Formula  Space group  System  Method  Remark  Result  experiment
orthorhombic BiF2Cl  Cmcm, No. 63  (001) facet, 14.3 Å thick film  vdW-DF3-opt1  -  calculated VBM–CBM gap 3.25 eV  -
orthorhombic MgZr3N  Pmmm, No. 47  point defect Va(Zr)× (site 2 of 2), periodic cell with 30 atoms  r2SCAN  -  mean outward displacement of first-shell atoms from the defect site 0.080 Å; displacement d_max of the most displaced host atom 0.090 Å  -
trigonal Sc2AuGa3  P3m1, No. 156  -  PBEsol  -  calculated VBM–CBM gap 0.00 eV  -
trigonal HgZn2S2Se  P3m1, No. 156  (11-20) facet, 4.0 Å thick film  PET-MAD-S 1.6+D3(BJ) (machine-learned potential)  -  surface energy σ 0.42 J/m^2  -
tetragonal KNaAl2Si2  P4mm, No. 99  point defect Va(Al)×, periodic cell with 48 atoms  r2SCAN  -  mean outward displacement of first-shell atoms from the defect site 0.090 Å; displacement d_max of the most displaced host atom 0.234 Å  -
orthorhombic Au5Ag7  Pmm2, No. 25  point defect Au(i)×, 36-atom supercell, Ag-rich conditions  PBEsol  -  defect formation enthalpy ΔHf 3.93 eV  -
Al2O3  Pbcn  -  HSE06  -  calculated VBM–CBM gap 7.53 eV  Al2O3 (phase not stated): band gap = 9.2 eV
orthorhombic MgPt4NiPd3  Fmm2, No. 42  -  EAM (force field)  -  cell volume per atom 14.8 Å³ per atom  -
tetragonal Zr2Ag3  I4/mmm, No. 139  (110) facet, 4.7 Å thick film  v2-sregTM  -  DOS near EF (about ±0.2 eV) 0.867 states/eV per atom  -
tetragonal Co3PtNi2  I41/amd, No. 141  -  LDA+SOC  -  magnetic moment per atom 1.08 μB/atom  -
triclinic VNCl4  P-1, No. 2  point defect Cl(N)×, periodic cell with 36 atoms  r²SCAN+rVV10  -  total spin magnetic moment of the cell 2 μ_B; maximum site-projected spin moment 1.745 μ_B  -
Ca2LaFeO6  R-3  Co substituting for Fe, 1 in 4  B3LYP  not the ground state; doubtful  calculated maximum gap around the Fermi energy 1.995 eV  -
FeTa2O6  C2/m  -  PBEsol  -  cell volume per atom 12.2 Å³ per atom  FeTa2O6 (P42/mnm): volume = 11.58 Å³/atom (diffraction)
orthorhombic WCo5Pt6  Cmmm, No. 65  (010) facet, 17.0 Å thick film  r2SCAN  -  DOS near EF (about ±0.2 eV) 0.639 states/eV per atom; spin polarization near EF -36.57 %; maximum site-projected spin moment 2.200 μ_B  -
monoclinic Y5TiN6  C2/m, No. 12  -  PBEsol  -  θD^el 662.0 K  -
hexagonal YScCTe  P63mc, No. 186  point defect Va(Te)×, periodic cell with 32 atoms  r2SCAN  -  mean outward displacement of first-shell atoms from the defect site 0.055 Å; displacement d_max of the most displaced host atom 0.071 Å  -